First-principles data

Task: estimate the r²SCAN result for RuSi₄P₄ (P1, triclinic).
Answer: calculated smallest direct gap 1.974 eV

Q: What does HSE give for ScGa₂N₃ (Imm2, orthorhombic)?
A: The calculated smallest direct gap is 3.838 eV.

Q: What does r²SCAN give for scandium niobate (ScNbO₄) (I4₁/a, tetragonal)?
A: The calculated smallest direct gap is 4.075 eV.
In experiments on ScNbO4 (monoclinic wolframite-type, P2/c), the band gap is 4.8 eV (powder, UV-vis diffuse reflectance).

Task: estimate the LDA result for Si₅GeSn₄ (I4̄m2, tetragonal) (pressure: 4 GPa).
Answer: calculated smallest direct gap 0.254 eV

Task: estimate the HSE result for half-Heusler ZrCoAs ((001)-plane biaxial strain: -2.4%).
Answer: calculated smallest direct gap 2.775 eV, energy relative to the unstrained cell 21.69 meV/atom and mean in-plane stress, positive in tension -9.186 GPa

Q: What does HSE give for B3N2As (I-4m2)?
A: The calculated smallest direct gap is 2.001 eV.

Q: What does GW (G0W0 from r2SCAN) give for CsLiAuBi (Ama2, orthorhombic)?
A: The calculated smallest direct gap is 0.746 eV.

Task: estimate the WC result for Hf2TiGeC4 (P3m1) (on the lattice of Hf2TiSiC4).
Answer: calculated smallest direct gap 0.984 eV

Q: What does LDA give for CsPbI3 (Cmcm)?
A: The calculated smallest direct gap is 2.283 eV.

Task: estimate the revPBE0 result for calcium fluoride (CaF₂) (Fm3̄m, cubic) ((110)-plane biaxial strain: +3%).
Answer: calculated smallest direct gap 10.39 eV
When unstrained CaF2 (Fm-3m) is measured, the smallest direct gap is 12.1 eV (far-UV reflectance).

Q: What does LDA give for fergusonite LuNbO4 (C2/c) (+2% biaxial strain in the (001) plane)?
A: The calculated smallest direct gap is 3.757 eV.

Task: estimate the BLYP result for RbKNaAs (P6₃mc, hexagonal) (remark: doubtful: the gap is so narrow that the bands may be crossed or inverted).
Answer: calculated smallest direct gap 0.077 eV